crystal & space group & system & experimental value & functional & remark & result \\
\hline
Nb2PbC & P6_3/mmc & - & - & HSE06 & - & calculated VBM–CBM gap 0.0 eV \\
BaCa3Se4 & Pm-3m & - & - & OFR2 & - & cell volume per atom 28 Å³/atom \\
A15 Mo3Sn & - & - & a = 5.09 Å (A15) & r2SCAN & - & cell parameter a 5.094 Å; density 10.22 g/cc; average nearest-neighbour interatomic distance 2.622 Å \\
PbTiO3 & P2_1/m & - & PbTiO3 (P4mm): volume = 12.62 Å³/atom (298 K, diffraction) & PBEsol & - & cell volume per atom 15 Å³/atom \\
CuScO2 & C2/m & - & CuScO2 (P63/mmc): volume = 12.78 Å³/atom (11 K, diffraction) & LDA & - & cell volume per atom 12 Å³/atom \\
InGaAl2O6 & R-3 & ε_[0001] = -1%, uniaxial & - & r2SCAN & without LO-TO splitting & highest-frequency Γ mode without LO–TO splitting 718 cm-1 \\
Rb2CsNbO4 & I-42m & - & - & PBEsol & - & cell volume per atom 24 Å³/atom \\
SrV2O6 & C2/m & biaxially strained by +2.4% in the (010) plane & - & r2SCAN & without LO-TO splitting & highest-frequency Γ mode without LO–TO splitting 948 cm-1 \\
Ag2Ni2AsP & P4mm & - & - & PBEsol & - & formation energy per atom -0.1 eV atom⁻¹ \\
Si3C & P-3m1 & - & - & PBEsol & - & average DOS within approximately ±0.2 eV of the Fermi level 0.210 states/eV per atom \\
MoCo2 & Cmcm & - & - & r2SCAN+rVV10+SOC & - & cell volume per atom 12 Å³/atom \\
PtZn3 & P4/mmm & - & - & WC & - & average DOS within approximately ±0.4 eV of the Fermi level 0.271 states/eV per atom \\